At the DFT (PBEsol) level, Sc6SiGeC2 (Fm-3m) (remark: without LO-TO splitting) shows an ω_max(Γ) of 581 cm-1.
According to DFT (PBEsol), NbHfC (P3m1) (remark: without LO-TO splitting) has an ω_max(Γ) of 600 cm-1.
At the PET-OMAD-S (machine-learned potential) level, Zr2RuIn (P4/mmm) (remark: without LO-TO splitting) shows an ω_max(Γ) of 207 cm-1.
According to HSE06 hybrid DFT, TiPtPd2 (P4/mmm) (remark: without LO-TO splitting) has an ω_max(Γ) of 218 cm-1.
At the HSE06 hybrid DFT level, TaZrCrMo3 (R3m) (remark: without LO-TO splitting) shows an ω_max(Γ) of 357 cm-1.
According to HSE06 hybrid DFT, Cr2Ir (Cmcm) (+3.38% shear strain between [100] and [010]) (remark: without LO-TO splitting) has an ω_max(Γ) of 315 cm-1.
At the r2SCAN meta-GGA level, MgYZn2Ga (I-4m2) (remark: without LO-TO splitting) shows an ω_max(Γ) of 275 cm-1.
According to PET-OMat-S (machine-learned potential), In4AlPAs4 (R3m) (remark: without LO-TO splitting) has an ω_max(Γ) of 342 cm-1.
According to SevenNet-0 (machine-learned potential), Cs2K2ZnP2 (R-3m) (remark: without LO-TO splitting) has an ω_max(Γ) of 355 cm-1.
According to DFT (PBEsol), TiZnIn2 (P4/mmm) (in the unit cell of ScZnIn2) (remark: doubtful: differences from other cells or methods may come from unequal k-meshes, smearings or other settings; without LO-TO splitting) has an ω_max(Γ) of 198 cm-1.
According to r2SCAN meta-GGA, MgZrIrNi (F-43m) (remark: without LO-TO splitting) has an ω_max(Γ) of 301 cm-1.
At the MACE-MPA-0 (machine-learned potential) level, K2NaBi (P63/mmc) (-2% biaxial strain in the (0001) plane) (remark: without LO-TO splitting) shows an ω_max(Γ) of 146 cm-1.
According to PET-OMat-S (machine-learned potential), Cs2HgCl (Cmcm) (remark: without LO-TO splitting) has an ω_max(Γ) of 100 cm-1.
At the r2SCAN+D3(BJ) level, W3MoS3Se5 (P3m1) (at 3 GPa) (remark: without LO-TO splitting) shows an ω_max(Γ) of 430 cm-1.
According to DFT (PBEsol), rocksalt barium monoxide (remark: doubtful; without LO-TO splitting) has an ω_max(Γ) of 78 cm-1. In the lab, it shows a highest zone-centre phonon of 146 cm⁻¹ (infrared TO mode).
At the r2SCAN meta-GGA level, Sr2MnO4 (I4/mmm) (-1.2% biaxial strain in the (100) plane) (remark: not the ground state; without LO-TO splitting) shows an ω_max(Γ) of 568 cm-1.
At the MACE-MPA-0 (machine-learned potential) level, TlSbTeO6 (P312) (remark: without LO-TO splitting) shows an ω_max(Γ) of 652 cm-1.
At the SevenNet-0 (machine-learned potential) level, Rb4TeSe (P4/mmm) (remark: without LO-TO splitting) shows an ω_max(Γ) of 80 cm-1.
At the SevenNet-l3i5 (machine-learned potential) level, Ir5Co3 (P4/mmm) (remark: without LO-TO splitting) shows an ω_max(Γ) of 291 cm-1.
At the PET-OMat-S (machine-learned potential) level, ScGe2SbTe5 (Cm) (remark: without LO-TO splitting) shows an ω_max(Γ) of 201 cm-1.
At the DFT (PBEsol) level, In5P3AsSb (Cm) (+2.25% biaxial strain parallel to (001)) (remark: without LO-TO splitting) shows an ω_max(Γ) of 309 cm-1.
According to PET-MAD-S 1.6 (machine-learned potential), Cu3VS2Te2 (Cmm2) (remark: without LO-TO splitting) has an ω_max(Γ) of 412 cm-1.
At the r2SCAN meta-GGA level, LaLuCu2O2Se2 (P4mm) (remark: without LO-TO splitting) shows an ω_max(Γ) of 492 cm-1.
According to r2SCAN meta-GGA, NaIn3Sb2Te2 (P-4m2) (remark: without LO-TO splitting) has an ω_max(Γ) of 189 cm-1.
At the DFT (PBEsol) level, NbTi3Ge2 (I4mm) (remark: without LO-TO splitting) shows an ω_max(Γ) of 355 cm-1.
According to r2SCAN meta-GGA, Nb4Cu3 (P6/mmm) (remark: without LO-TO splitting) has an ω_max(Γ) of 283 cm-1.
According to DFT (PBEsol), Li2NaInCl6 (R3) (remark: without LO-TO splitting) has an ω_max(Γ) of 287 cm-1.
At the r2SCAN meta-GGA level, Li2O (Pnma) (+0.5% uniaxial strain along [010]) (remark: without LO-TO splitting) shows an ω_max(Γ) of 685 cm-1. Experiment gives unstrained Li2O (antifluorite, Fm-3m) a highest zone-centre phonon of 520 cm⁻¹ (powder, Raman spectroscopy).
According to DFT (PBEsol), BaCaGeBi (Pmmm) (remark: without LO-TO splitting) has an ω_max(Γ) of 160 cm-1.
At the r2SCAN meta-GGA level, CaPdAu4 (F-43m) (remark: without LO-TO splitting) shows an ω_max(Γ) of 228 cm-1.
At the HSE06 hybrid DFT level, Mg2ScSn (P4/mmm) (at p = 6 GPa) (remark: without LO-TO splitting) shows an ω_max(Γ) of 310 cm-1.
According to HSE12, BaSrZn2Sn2 (P-3m1) (remark: without LO-TO splitting) has an ω_max(Γ) of 184 cm-1.